Simulation summary

6H-silicon carbide, started as P63mc (form 2); PBEsol (remark: doubtful: it includes the strain energy of another functional's geometry); energy per atom referenced to the P3m1 structure: -541.1 meV/atom
Pt2GeSi (Pmn21), at 5 GPa; PBE; density of states within about 0.2 eV of the Fermi energy: 0.240 states/eV per atom
CaCoZnIn3 (Cmcm); PBE; mean atomic volume: 21.7 Å³/atom
ordered In0.25Ga0.75N (Pm); PBE+D3(BJ); calculated smallest valence-to-conduction band gap at the same k-point: 0.836 eV; vs expt.: In0.25Ga0.75N (alloy, wurtzite, P63mc): band gap = 2.71 eV (film, spectroscopic ellipsometry)
HfSnS3Se (P3m1), -1.2% uniaxial strain along [1-100]; GW (G₀W₀@LDA); calculated smallest valence-to-conduction band gap at the same k-point: 1.905 eV
YBi2O4Cl (P4/mmm); HSE06; calculated band gap: 2.38 eV; vs expt.: band gap = 2.5 eV (powder, diffuse reflectance)
TaW3S2Se6 (Pm), +0.75% uniaxial strain along [001]; PBE+D3(BJ); lattice parameter a: 5.686 angstrom; cell parameter along the b axis: 3.280 angstrom; c: 12.61 angstrom; volumetric mass density: 8.972 g/cm³; average nearest-neighbor distance: 2.502 angstrom; smallest first-neighbour distance of sulfur: 2.426 angstrom
Sn2TaGeO8 (Pmm2); rSCAN (remark: doubtful: the average over energy may be far from the value at the Fermi level itself, and can even change the other way); density of states within about 0.4 eV of the Fermi energy: 0.166 states/eV per atom
BAl6PAs6 (Imm2); WC; CBM effective mass: 0.39 mₑ
VN (Fm-3m); r²SCAN; elastic modulus C44: 142.3 GPa; VRH Poisson's ratio: 0.278; speed of sound (longitudinal, polycrystalline): 9.568 km/s; transverse sound velocity vt of the polycrystalline aggregate: 5.304 km/s; Debye temperature (elastic): 858.1 K; vs expt.: Debye temperature = 420 K (B1, calorimetric, computed per mole of metal atoms, not per mole of all atoms, low-temperature specific heat); VN (Fm-3m): C44 = 133 GPa (film, line-focus acoustic microscopy), Poisson's ratio = 0.256 (film, VRH average of measured elastic constants)
LaCuHf2O6 (P4/mmm); PBE; volumetric mass density: 7.887 g/cm³; average nearest-neighbor distance: 2.210 angstrom; lattice parameter a: 4.063 angstrom; c: 8.358 angstrom; ⟨d⟩ from the Hf site to its 6 NNs: 2.068 angstrom
AgI (Fm-3m); PBE; calculated band gap: 0.72 eV; vs expt.: AgI (phase not stated): band gap = 2.8 eV (direct)
ThPd4Al8 (I4/mmm); PBEsol; enthalpy of formation: -0.71 eV/atom
InAu3O2 (Pmma); optB88-vdW (remark: doubtful: it relaxed to a cell whose proportions differ from the given one's by over 8%); density of states within about 0.4 eV of the Fermi energy: 0.213 states/eV per atom
Mg2CrMoO8 (Amm2), -2.25% uniaxial strain along [100], other dimensions held; PBEsol; calculated smallest valence-to-conduction band gap at the same k-point: 2.596 eV
ordered Ba0.5Sr0.5HfO3 (Pmm2), +3% biaxial strain in the (100) plane; PBE+rVV10L (remark: doubtful); hole effective mass (harmonic mean over directions): 1.686 mₑ